Calculated properties

[optB88-vdW] F6 Mn2 Pb1 [P3̄1m, #162], magnetic ordering: ferromagnetic: net spin moment = 1.11 Bohr magnetons per atom
[PBEsol] Mn1 N2 Se2 [P3̄m1, #164], (0001) biaxial strain, ε_∥ = +3%, ε_⊥ = 0: net spin moment = 0.60 Bohr magnetons per atom
[SOGGA11] Cr1 Ni2 Rh1 [I4̄m2, #119]: net spin moment = 0.00 Bohr magnetons per atom
[PBEsol] Cr3 Ge1 [Fm3̄m, #225] (remark: doubtful): net spin moment = 0.45 Bohr magnetons per atom
[PBEsol] Cu8 Ti3 [C2/m, #12]: net spin moment = 0.06 Bohr magnetons per atom
[LDA] Cr1 Ga1 Rh1 [P3m1, #156] (remark: doubtful): net spin moment = 0.09 Bohr magnetons per atom
[SCAN+rVV10] Ti4CoCu [P4/mmm], -1% biaxial strain in the (110) plane: net spin moment = 0.12 Bohr magnetons per atom
[PBEsol] Co6 Ru1 [C2/m, #12], (100) biaxial strain, ε_∥ = +1%, ε_⊥ = 0 (remark: doubtful): net spin moment = 1.37 Bohr magnetons per atom
[EV93] As1 Mn1 Mo1 [P4/nmm, #129], -1.5% [100] uniaxial strain: net spin moment = 0.00 Bohr magnetons per atom
[LDA] TmCsTe2 [R-3m]: net spin moment = 0.43 Bohr magnetons per atom
[HSE06] Al10 Ti1 W1 [P312, #149]: net spin moment = 0.11 Bohr magnetons per atom
[MS-B86bl] HfPdNiGa [F-43m], on the lattice of TiPdNiGa: net spin moment = 0.00 Bohr magnetons per atom
[LDA] Ca2 Co3 Ge2 P2 Pd1 [C2, #5]: net spin moment = 0.15 Bohr magnetons per atom
[LDA] Ni7 Pd9 [I4/mmm, #139] (remark: doubtful: a reported test of magnetic order or of stability may not show what is said of it): net spin moment = 0.51 Bohr magnetons per atom
[PBEsol+SOC] FeCoPtNi [Pmmm]: net spin moment = 1.36 Bohr magnetons per atom; vs measured: Fe0.25Co0.25Ni0.25Pt0.25 (alloy, Fm-3m): saturation moment per atom = 1.456 μB (50 K, isothermal magnetization curve)
[r²SCAN] Al2 Ir3 Mn1 [P3̄m1, #164], at 10 GPa: net spin moment = 0.70 Bohr magnetons per atom
[MS1] Co1 V1 [Pm3̄m, #221]: net spin moment = 1.00 Bohr magnetons per atom
[mBEEF] Mn1 Rh3 Sc2 [P3̄m1, #164]: net spin moment = 0.78 Bohr magnetons per atom
[HSEsol] Fe13 Ge3 [Pm3̄m, #221], -0.75% [110] uniaxial strain: net spin moment = 2.30 Bohr magnetons per atom
[TM] Fe2 Si2 U1 [I4/mmm, #139], +0.75% equibiaxial strain in (001): net spin moment = 0.23 Bohr magnetons per atom
[LDA] Co8 Nb1 W3 [P4̄m2, #115]: net spin moment = 0.00 Bohr magnetons per atom
[r²SCAN] ordered W₀.₅Mo₀.₅Co₃ [P6̄m2, #187]: net spin moment = 0.45 Bohr magnetons per atom
[r²SCAN] wolframite-type MnMoO₄, -2.25% equibiaxial strain in (001): net spin moment = 0.83 Bohr magnetons per atom
[r²SCAN] Co4 La3 Lu1 Sn2 [Amm2, #38], at 4.5 GPa (remark: doubtful: it relaxed to a cell whose proportions differ from the given one's by over 8%): net spin moment = 0.35 Bohr magnetons per atom
[MS-B86bl] Mg2GdPt9 [R-3m], on the lattice of Mg2GdNi9 (remark: doubtful): net spin moment = 0.58 Bohr magnetons per atom
[LDA] Co1 Mn1 Ni2 Pt2 [P2/m, #10]: net spin moment = 0.97 Bohr magnetons per atom
[PBEsol] Fe1 Ga2 Ir3 [P4/mmm, #123], (110) biaxial strain, ε_∥ = +2%, ε_⊥ = 0: net spin moment = 0.67 Bohr magnetons per atom
[PBEsol] AgCu4CoSn2 [Pmm2], +1% biaxial strain in the (010) plane (remark: doubtful): net spin moment = 0.07 Bohr magnetons per atom
[SCAN+rVV10] Dy1 Po1 [R3̄m, #166], +2.4% equibiaxial strain in (112̄0): net spin moment = 0.00 Bohr magnetons per atom
[WC] Ge1 Ir2 Ru1 [Fm3̄m, #225]: net spin moment = 0.38 Bohr magnetons per atom
[PBEsol] C5 Ca4 Fe1 Ni2 [C2/m, #12] (remark: not the ground state): net spin moment = 0.13 Bohr magnetons per atom
[BEEF-vdW] Co1 Fe3 [P2/m, #10]: net spin moment = 2.35 Bohr magnetons per atom; vs measured: Fe0.75Co0.25 (alloy, Im-3m): saturation moment per atom = 2.45 μB (magnetization)